{"compound": "MgSc2S4", "space_group": "I41/amd, #141", "system": "In_Sc, 1 of 8 replaced", "expt.": "undoped MgSc2S4 (Fd-3m): band gap = 3.0 eV (powder, 300 K, optical)", "method": "HSEsol", "calculated widest gap near the Fermi level [eV]": 2.585, "calculated gap between filled and empty levels [eV]": 2.585}
{"compound": "D023 HfAl3", "space_group": "I4/mmm", "system": "Zr substituting for Hf, 25% Zr", "method": "LDA", "density of states within about 0.4 eV of the Fermi level [states/eV per atom]": 0.302}
{"compound": "1T-HfSe2", "space_group": "P-3m1", "system": "sheet, 2 layers", "expt.": "HfSe2 (P-3m1): band gap = 1.13 eV (n-type)", "method": "HSE06@PBE", "calculated band gap [eV]": 1.20}
{"compound": "In2O3", "space_group": "R3m, #160", "system": "neutral V_O (site 2 of 3), 35-atom simulation cell, O-rich chemical potentials", "method": "r2SCAN", "formation energy [eV]": 3.54}
{"compound": "alpha-V2O5", "space_group": "Pmmn, #59", "system": "(010) surface plane, film thickness 5.8 Å", "method": "PET-OMat-S+D3(BJ) (machine-learned potential)", "surface energy [J/m²]": 0.84}
{"compound": "ordered PbS0.6Te0.4", "space_group": "R-3m, #166", "system": "(11-20) surface plane, film thickness 6.5 Å", "method": "PBEsol", "mean distance to the nearest neighbour [Å]": 2.842, "distance between the film's outermost nuclei [Å]": 4.564, "shortest distance between two atoms [Å]": 2.630}
{"compound": "LaFe4Sb12", "space_group": "Im-3", "expt.": "a = 9.139 Å", "method": "PBEsol", "lattice constant a [Å]": 9.053}
{"compound": "HfSi2", "space_group": "Fddd, #70", "expt.": "HfSi2 (Cmcm): volume = 16.23 Å³/atom (diffraction)", "method": "PET-OMat-S (machine-learned potential)", "volume [Å³ per atom]": 16.3}
{"compound": "NbSiC2", "space_group": "P3m1, #156", "system": "In_Nb, 1 of 9 replaced", "method": "PBE", "remark": "doubtful: it includes the strain energy of another functional's geometry", "substitution energy [eV]": 1.43}
{"compound": "InBNSb", "space_group": "R3m, #160", "system": "(11-20) surface plane, film thickness 9.0 Å", "method": "LDA", "density of states within about 0.2 eV of the Fermi level [states/eV per atom]": 0.286}
{"compound": "ordered AlP0.25As0.75", "space_group": "Cm, #8", "method": "PBE+D3", "formation energy [eV per atom]": -0.51}
{"compound": "SnSi5C6", "space_group": "Cm, #8", "method": "PBE", "lattice constant a [Å]": 5.510, "lattice constant b [Å]": 9.551, "lattice constant c [Å]": 5.505}
{"compound": "IrRh2Sn", "space_group": "I4/mmm, #139", "system": "(100) surface plane, film thickness 5.9 Å", "method": "PBEsol", "calculated band gap [eV]": 0.00}
{"compound": "InTeI", "space_group": "P21/c, #14", "system": "two-dimensional (2D) nanosheet, 1 layer thick", "method": "r2SCAN+D4", "ionization energy [eV]": 6.40}
{"compound": "layered LiCoO2", "space_group": "R-3m", "system": "(11-20) surface, 7.0 Å film", "method": "optB86b-vdW", "calculated band gap [eV]": 0.00}
{"compound": "ReAg2Cl6", "space_group": "R-3, #148", "system": "two-dimensional (2D) nanosheet, 2 ML", "method": "r2SCAN", "largest spin moment on one atom [μB]": 2.457}
{"compound": "bcc Fe", "system": "neutral V_Fe, 32-atom supercell", "method": "PBE", "density of states within about 0.4 eV of the Fermi level [states/eV per atom]": 1.000, "spin polarisation near the Fermi level [%]": 18.22, "net spin moment of the cell [μB]": 69.21, "largest spin moment on one atom [μB]": 2.381}
{"compound": "Pb5SnO6", "space_group": "Pm", "system": "sheet, 2 layers", "method": "rVV10", "hole mass (harmonic mean over directions) [m_e]": 2.367}
{"compound": "ScIn2AlN4", "space_group": "Cmmm, #65", "system": "neutral N_i, 32-atom supercell, elemental reference states", "method": "MACE-MPA-0 (machine-learned potential)", "formation energy [eV]": 2.26}
{"compound": "Al3Zn", "space_group": "Pm-3m, #221", "system": "(111) surface plane, film thickness 7.0 Å", "method": "PBE", "mean distance to the nearest neighbour [Å]": 2.837, "distance between the film's outermost nuclei [Å]": 4.649, "shortest distance between two atoms [Å]": 2.830}
{"compound": "Y3Si2I", "space_group": "P-3m1", "system": "(11-20) surface, 4.1 Å film", "method": "PBEsol", "ionization energy [eV]": 3.75}
{"compound": "Cd7Ag", "space_group": "Fm-3m, #225", "method": "vdW-DF-C09", "density of states within about 0.4 eV of the Fermi level [states/eV per atom]": 0.351, "highest zone-centre vibration of the computed cell [cm⁻¹]": 176.0}
{"compound": "LiFeP", "space_group": "P4/nmm, #129", "method": "PBE", "density of states within about 0.4 eV of the Fermi level [states/eV per atom]": 0.490}
{"compound": "Sb2S3", "space_group": "Pnma, #62", "system": "two-dimensional (2D) nanosheet, 2 ML", "expt.": "bulk Sb2S3 (antimonite, Pnma): band gap = 1.7 eV", "method": "PBE0@PBE", "calculated band gap [eV]": 2.42}